Calculated properties

optB88-vdW run on ZnAg3 [Pmmm, #47], in the MgAg3 lattice finished: calculated bandgap energy = 0.00 eV
LAK run on BeOsPb [I4mm, #107] finished: ΔEf = 0.43 eV atom⁻¹
r²SCAN+D4 run on SrBiS2Cl [C2/m, #12] finished: electron effective mass m* = 0.40 m0
OFR2 run on Ta6NiPt3 [Amm2, #38] (remark: doubtful: it includes the strain energy of another functional's geometry) finished: ΔEf = -0.41 eV atom⁻¹
AK13 run on CsAlSbH [R3m, #160] finished: mean clamped-ion dielectric constant = 5.369, isotropically averaged refractive index n(λ → ∞) = 2.317
HSE06 run on AgSn4 [Ccce] finished: ΔEf = 0.12 eV atom⁻¹
GFN1-xTB (tight binding) run on ordered In0.8Al0.2N [I-4m2, #119] finished: lowest optical phonon frequency at Γ (imaginary shown as negative) = 55.88 1/cm
rVV10 run on 4Hb-tantalum disulphide [P63/mmc, #194] finished: V/N = 19.8 Å³/atom [lab value: TaS2 (Fmm2): volume = 35.06 Å³/atom (diffraction)]
PET-OMat-S+D3(BJ) (machine-learned potential) run on LiYCl4 [C2/m, #12], under uniaxial strain of -1% in the [010] direction finished: lowest optical phonon frequency at Γ (imaginary shown as negative) = 74.09 1/cm
AM05 run on V3Zn [P4/mmm, #123] finished: V/N = 13.1 Å³/atom
r2SCAN run on Fe2CoPtNi2 [P4mm, #99], (110) plane strained biaxially by -2.4%, remaining dimensions unchanged finished: net magnetization = 1.56 μB per atom
PBEsol run on Mg2TeO5 [Cmcm, #63] finished: V/N = 12.3 Å³/atom